First-principles data

PBE+D3(BJ) run on Zr3S2Se4 (No. 12) finished: ρ = 5.106 g/cm^3, average nearest-neighbor distance ⟨d_NN⟩ = 2.611 Å, unit cell dimension a = 6.412 Å, lattice constant b = 11.10 Å, unit cell dimension c = 5.971 Å, conventional unit cell angle β = 90.50 degrees
DFT (PBE) run on boron phosphide (BP) (No. 166) finished: ρ = 2.936 g/cm^3, average nearest-neighbor distance ⟨d_NN⟩ = 1.870 Å, unit cell dimension a = 3.221 Å, unit cell dimension c = 15.78 Å, mean B-site bond distance (CN = 4) = 1.917 Å [experiment: BP (cubic, F-43m): density 2.97 g/cm³]
DFT (PBEsol) run on tantalum tetratelluride (TaTe4) (No. 124) finished: ρ = 7.978 g/cm^3, average nearest-neighbor distance ⟨d_NN⟩ = 2.866 Å, unit cell dimension a = 6.514 Å, unit cell dimension c = 6.783 Å, mean Ta-site bond distance (CN = 8) = 2.866 Å [experiment: a = 6.51, c = 6.81 Å (powder X-ray diffraction)]
DFT-LDA run on hafnium silicate (HfSiO4) (No. 109) finished: ρ = 7.549 g/cm^3, average nearest-neighbor distance ⟨d_NN⟩ = 1.798 Å, unit cell dimension a = 6.330 Å, unit cell dimension c = 5.942 Å, mean Hf-site bond distance (CN = 6) = 2.038 Å [experiment: HfSiO4 (hafnon, zircon type, I41/amd): density 7 g/cm³]
DFT (PBE) run on cubic indium nitride finished: ρ = 6.638 g/cm^3, average nearest-neighbor distance ⟨d_NN⟩ = 2.187 Å, unit cell dimension a = 5.051 Å, mean In-site bond distance (CN = 4) = 2.187 Å [experiment: density 6.97 g/cm³ (cubic, X-ray), a = 4.98 Å (3C, 298 K)]
DFT (PBEsol) run on Re3Mn3In2C2 (No. 47) (remark: not the ground state) finished: ρ = 12.42 g/cm^3, average nearest-neighbor distance ⟨d_NN⟩ = 2.158 Å, unit cell dimension a = 3.952 Å, lattice constant b = 4.060 Å, unit cell dimension c = 8.139 Å
DFT (PBEsol) run on YAlSi2O7 (No. 5) finished: ρ = 3.919 g/cm^3, average nearest-neighbor distance ⟨d_NN⟩ = 1.705 Å, unit cell dimension a = 6.510 Å, lattice constant b = 8.230 Å, unit cell dimension c = 4.564 Å, conventional unit cell angle β = 100.2 degrees
DFT (PBEsol) run on BaSrZr2O6 (No. 25) finished: ρ = 5.789 g/cm^3, unit cell dimension a = 4.160 Å, lattice constant b = 8.314 Å, unit cell dimension c = 4.174 Å, mean Zr-site bond distance (CN = 6) = 2.084 Å
DFT (PBEsol) run on LiBiH6 (No. 148) finished: ρ = 4.709 g/cm^3, average nearest-neighbor distance ⟨d_NN⟩ = 1.923 Å, unit cell dimension a = 4.584 Å, unit cell dimension c = 12.90 Å, mean H-site bond distance (CN = 2) = 1.923 Å
DFT (PBE) run on cobalt monosilicide (CoSi) (No. 59) finished: ρ = 6.429 g/cm^3, average nearest-neighbor distance ⟨d_NN⟩ = 2.345 Å, unit cell dimension a = 2.756 Å, lattice constant b = 3.404 Å, unit cell dimension c = 4.791 Å, mean Co-site bond distance (CN = 10) = 2.499 Å [experiment: CoSi (FeSi type, P213): density 6.571 g/cm³ (X-ray)]
DFT (PBE) run on Sr2BiNbO6 (No. 123) finished: ρ = 6.111 g/cm^3, average nearest-neighbor distance ⟨d_NN⟩ = 2.245 Å, unit cell dimension a = 4.278 Å, unit cell dimension c = 8.508 Å, mean Bi-site bond distance (CN = 6) = 2.204 Å
r2SCAN meta-GGA run on PbSi3 (No. 12) finished: ρ = 5.006 g/cm^3, average nearest-neighbor distance ⟨d_NN⟩ = 2.418 Å, unit cell dimension a = 13.44 Å, lattice constant b = 4.076 Å, unit cell dimension c = 7.155 Å, conventional unit cell angle β = 99.50 degrees
rVV10 run on germanium monosulfide (GeS) (No. 194) finished: ρ = 4.053 g/cm^3, average nearest-neighbor distance ⟨d_NN⟩ = 2.783 Å, unit cell dimension a = 3.822 Å, unit cell dimension c = 6.783 Å, shortest Ge nearest-neighbor distance = 2.783 Å [experiment: GeS (amorphous): density 3.31 g/cm³ (red-brown form, specific gravity)]
DFT (PBE) run on L12 Pt3Ga, uniaxial strain ε = +1.5% along [001] finished: ρ = 17.71 g/cm^3, average nearest-neighbor distance ⟨d_NN⟩ = 2.771 Å, minimum first-shell distance around Ga = 2.771 Å, longest Ga bond length in the first coordination shell = 2.799 Å, avg. transverse strain ε_T = -0.496 %
DFT (PBE) run on Cd4S2SeTe (No. 160) finished: ρ = 5.074 g/cm^3, average nearest-neighbor distance ⟨d_NN⟩ = 2.631 Å, unit cell dimension a = 4.363 Å, unit cell dimension c = 42.90 Å, mean Cd-site bond distance (CN = 4) = 2.679 Å
DFT (PBEsol) run on Cu2O (Pn-3m), +2% uniaxial strain along [110] finished: ρ = 6.198 g/cm^3, average nearest-neighbor distance ⟨d_NN⟩ = 1.840 Å, minimum first-shell distance around O = 1.839 Å, longest O bond length in the first coordination shell = 1.841 Å, avg. transverse strain ε_T = -0.998 % [experiment: unstrained Cu2O (cubic, Pn-3m): density 6 g/cm³ (298 K)]